Calculated properties

Crystal	Symmetry	Case	Functional	Remark	Result	expt.
Zr5NbC3N3	P3m1	-	PBE	-	electronic density of states near the Fermi level (within about 0.4 eV) 0.281 states/eV per atom	-
CoMnSc₁₂Te₄	P-62m, #189	under 2 GPa pressure	AM05	-	electronic density of states near the Fermi level (within about 0.4 eV) 0.988 states/eV per atom	-
AgInO	Cmme, #67	-	PBE	doubtful: the average over energy may be far from the value at the Fermi level itself, and can even change the other way	electronic density of states near the Fermi level (within about 0.4 eV) 0.130 states/eV per atom	-
Co₁₁Rh	Pmm2, #25	-	SCAN	-	electronic density of states near the Fermi level (within about 0.4 eV) 0.827 states/eV per atom; spin polarization near EF -63.25 %; max. atomic spin moment ms 1.850 μ_B	-
AlB₂P₃	P-6m2, #187	-	PBE+D3(BJ)	-	electronic density of states near the Fermi level (within about 0.4 eV) 0.242 states/eV per atom	-
Zn₄CuMn₃	Im-3m, #229	-	MS2	-	electronic density of states near the Fermi level (within about 0.4 eV) 0.370 states/eV per atom; max. atomic spin moment ms 3.549 μ_B	-
ordered Hf₀.₂₅Zr₀.₇₅Se₂	Cmmm, #65	-	LDA	-	electronic density of states near the Fermi level (within about 0.4 eV) 0.677 states/eV per atom	-
Al₂ZnPdBe₂	Pm, #6	-	RPBE	-	electronic density of states near the Fermi level (within about 0.4 eV) 0.312 states/eV per atom	-
PtReS₂Te₂	Imm2, #44	-2% biaxial strain parallel to (100)	PBEsol	-	electronic density of states near the Fermi level (within about 0.4 eV) 0.478 states/eV per atom; E(ε) − E(0) 4.664 meV per atom; half-trace of the in-plane stress tensor (compression negative) -1.638 GPa	-
CrMo₂Ta₃N₆	P3m1, #156	-0.5% biaxial strain parallel to (0001)	PBEsol	-	electronic density of states near the Fermi level (within about 0.4 eV) 0.426 states/eV per atom; E(ε) − E(0) 1.326 meV per atom; half-trace of the in-plane stress tensor (compression negative) -3.753 GPa	-
AgMn₃N	P-4m2, #115	+2% biaxial strain parallel to (001)	PBEsol	-	electronic density of states near the Fermi level (within about 0.4 eV) 0.822 states/eV per atom; max. atomic spin moment ms 3.051 μ_B; E(ε) − E(0) 7.425 meV per atom; half-trace of the in-plane stress tensor (compression negative) 5.121 GPa	unstrained AgMn3N (Pm-3m): ordered moment 3.1 μB (powder, for Mn, 4.2 K, neutron diffraction)
TiV2NbSi8	Pmm2	-	r²SCAN	-	electronic density of states near the Fermi level (within about 0.4 eV) 0.461 states/eV per atom	-
Ni₃CoSi₈	P4/mmm, #123	-	TPSS	-	electronic density of states near the Fermi level (within about 0.4 eV) 0.215 states/eV per atom	-
Sn₆Re₆Sc	P6/mmm, #191	at the lattice parameters of ScMn₆Sn₆	PBE	-	electronic density of states near the Fermi level (within about 0.4 eV) 0.819 states/eV per atom	-
Pd4GeSi	P-6	-1.5% biaxial strain in the (0001) plane, other dimensions held	PBEsol	-	electronic density of states near the Fermi level (within about 0.4 eV) 0.203 states/eV per atom; E(ε) − E(0) 8.902 meV per atom; half-trace of the in-plane stress tensor (compression negative) -6.801 GPa	-
PtCoMn	I4mm, #107	+1% biaxial strain parallel to (100)	PBEsol	-	electronic density of states near the Fermi level (within about 0.4 eV) 1.184 states/eV per atom; max. atomic spin moment ms 2.872 μ_B; E(ε) − E(0) -0.184 meV per atom; half-trace of the in-plane stress tensor (compression negative) 0.124 GPa	-